r²SCAN predicts that molybdenum trifluoride (Im-3) has a density ρ of 3.48 g/cm³, an energy above the convex hull of competing phases of 33 meV/atom and an atomisation energy per atom of 4.63 eV/atom. In the lab, MoF3 (VF3 type, rhombohedral, R-3c) shows a density of 4.64 g/cm³ (powder, directly observed density, not X-ray).

r²SCAN gives FeTh2YSb6 (C2) a total magnetic moment per atom of 0.00 μB per atom.

r²SCAN+rVV10 predicts that potassium metaphosphate (Cmc21) has a density ρ of 2.50 g/cm³, an energy above the convex hull of competing phases of 20 meV/atom and an atomisation energy per atom of 5.07 eV/atom. Experimentally, KPO3 (phase not stated) has a density of 2.392 g/cm³.

r²SCAN predicts that CsIO3 (Pmn21) has a total magnetic moment per atom of 0.00 μB per atom.

r²SCAN gives thortveitite-type indium disilicate (gap: HSE06, wavelength: 589, thickness: 500) a theoretical Kane parameter Ep for the transition across the lowest direct bandgap of 1.10 eV.

r²SCAN predicts that ThTeCl2 (Pnma) has a total magnetic moment per atom of 0.00 μB per atom.

r²SCANh predicts that NbFe9O16 (P3m1) has a total magnetic moment per atom of 0.58 μB per atom.

r²SCAN gives CaSrSb (I4/mmm) a theoretical VBM–CBM gap of 0.36 eV.

r²SCAN+rVV10 gives Sn2Cs7I8Br3 (P4/mmm) a formation energy of -1.44 eV/atom.

PBEsol, harmonic predicts that ThSi2-type barium digermanide has a PBEsol frequency of the lowest zone-center optical mode (imaginary given as negative) of 54 1/cm, a highest Γ-point phonon frequency without LO-TO splitting (PBEsol) of 228 1/cm, a PBEsol-calculated frequency of the lowest-lying cell-doubling phonon (negative for an unstable mode) of 40 1/cm, a PBEsol frequency of the most unstable phonon mode (negative, or 0 if no mode is unstable) of 0 1/cm, a maximum phonon frequency (PBEsol) of 228 1/cm and a ⟨ωph⟩ from PBEsol of 109 1/cm.

r²SCAN predicts that Mn2MgLiS4 (P1) has a site magnetic moment (max.) of 3.83 μ_B, a saturation magnetization of 0.00 T and a ferromagnetic stabilization energy relative to the lowest competing magnetic order of -6 meV per magnetic atom.

r²SCAN+U+rVV10 predicts that Fe3O2Br5 (C2/m) has a formation energy of -0.84 eV/atom.

a fit to the RPA's screening (on r²SCAN's bands) gives TaLa2SbO8 (P2) a screening parameter μ of 1.41 Å⁻¹.

r²SCAN gives CoCaO3 (Pnma) a formation energy of -1.96 eV/atom.

GGA-PBE gives Th5La2O13 (R-3m) a theoretical VBM–CBM gap of 3.99 eV.

r²SCAN+rVV10 predicts that gadolinium(III) hydroxide (Cmcm) has a site magnetic moment (max.) of 6.87 μ_B, a saturation magnetization of 0.00 T and a ferromagnetic stabilization energy relative to the lowest competing magnetic order of -0.7 meV per magnetic atom. Experimentally, Gd(OH)3 (P63/m) has a saturation moment per atom of 0.9986 μB (powder, in a saturating field, 2 K, SQUID magnetisation).